First-principles data

When Ni3ZnSi [Pm-3m] is calculated with DFT (PBE), the density of states within about 0.2 eV of the Fermi level is 0.600 states/eV per atom.

When AgF3Rb [I4/mcm, No. 140] is calculated with DFT (PBEsol), the density of states within about 0.2 eV of the Fermi level is 0.223 states/eV per atom.

We ran DFT (PBE) on cubic perovskite AlLaO3 (+3% uniaxial deformation along [001]) and found that its calculated smallest direct gap is 3.329 eV. Experiment gives unstrained AlLaO3 (R-3c) a band gap of 5.6 eV (single crystal, optical measurement).

When Al3AsN2 [P3m1, No. 156] is calculated with DFT (PBEsol), the volume is 13.7 Å³/atom.

When CrMn2O4 [Cc, No. 9] is calculated with PBE+U, the volume is 11.5 Å³/atom.

We ran GFN1-xTB (tight binding) on S3Zr [P2_1/m, No. 11] (under biaxial strain of +2% in the (001) plane, other dimensions fixed) (remark: doubtful: it relaxed to a cell whose proportions differ from the given one's by over 8%) and found that its energy relative to the unstrained cell is 6.406 meV/atom and its mean in-plane stress, positive in tension is 2.567 GPa.

When GaInP2 [P-4m2, No. 115] (keeping the InGaAs2 lattice) is calculated with PET-OMAD-S+D3(BJ) (machine-learned potential) (remark: without LO-TO splitting), the top optical phonon is 299 cm-1. Experiment gives unstrained GaInP2 (alloy, F-43m) a highest zone-centre phonon of 372 cm⁻¹ (infrared transmission).

When NWZr [P4/nmm, No. 129] is calculated with PET-OMAD-S (machine-learned potential), the energy of formation is -0.32 eV/atom.

We ran DFT (PBE) on rock-salt GaN (remark: without LO-TO splitting) and found that its top optical phonon is 183 cm-1. In experiments on GaN (F-43m), the highest zone-centre phonon is 552 cm⁻¹.

When Mn2ReCSn [P4/mmm] (+0.5% biaxial strain in the (001) plane) is calculated with DFT (PBEsol), the net moment is 0.53 μB/atom.

When YScN2 [P4/mmm] is calculated with DFT (PBE), the volume is 13.3 Å³/atom.

When WO2F2 [Pmc21] (+2% biaxial strain in the (100) plane) is calculated with rev-vdW-DF2, the strain normal to the (100) plane is -0.621 %.

We ran r2SCAN meta-GGA on NbP [I4_1md, No. 109] (-0.8% uniaxial deformation along [110]) and found that its energy relative to the unstrained cell is 1.294 meV/atom and its uniaxial stress, positive in tension is -3.103 GPa.

We ran PBE0@PBE on Sb2Se3 [Pnma, No. 62] (-1% (100) biaxial strain) and found that its calculated band gap is 1.70 eV. When unstrained Sb2Se3 (orthorhombic, Pnma) is measured, the band gap is 1.2 eV.

When Cl4Sn [P2/c, No. 13] is calculated with PBE+D3(BJ), the mean electron mass is 0.75 m_e.

We ran rVV10 on SnSSe [Cm] and found that its shear modulus (Hill average) is 18.49 GPa and its Young's modulus (Hill average) is 47.20 GPa.

When Eu2Ge3Si2Y [Fdd2, No. 43] is calculated with PBE+U, the lattice constant a is 6.044 Å, the lattice constant b is 18.06 Å and the lattice constant c is 13.84 Å.

We ran DFT (PBEsol) on FeMnNi9Pt [P4mm, No. 99] and found that its volume is 11.0 Å³/atom.

When As7Ga5In2 [R3m, No. 160] (-1% (0001) biaxial strain) is calculated with DFT (PBE), the volume is 25.0 Å³/atom.

We ran HSEsol on InN8Sc3Y4 [P2/m, No. 10] and found that its calculated smallest direct gap is 1.329 eV.

When Bi5SbSe3Te3 [P3m1, No. 156] is calculated with r²SCAN+rVV10, the shear modulus (Hill average) is 20.59 GPa, the Young's modulus (Hill average) is 51.49 GPa, the elastic constant C11 is 81.43 GPa, the elastic constant C12 is 22.88 GPa, the elastic constant C13 is 23.20 GPa and the elastic constant C33 is 34.59 GPa.

When AuCuIn2O4 [C2/m, No. 12] (-2.4% uniaxial deformation along [100]) is calculated with vdW-DF (remark: doubtful), the hole mass (harmonic mean over directions) is 1.244 m_e.

We ran DFT (PBEsol) on A-type O3Y2 [P-3m1, No. 164] (-1% (10-10) biaxial strain) (remark: without LO-TO splitting) and found that its top optical phonon is 511 cm-1. As measured, unstrained O3Y2 (Ia-3) has a highest zone-centre phonon of 592 cm⁻¹ (powder, Raman).

When O2Ti [P3_221, No. 154] is calculated with DFT-LDA, the energy of formation is -3.17 eV/atom. Measurements on O2Ti (P42/mnm) find a formation enthalpy of -943.9 kJ/mol (298 K, CODATA review of thermochemical data).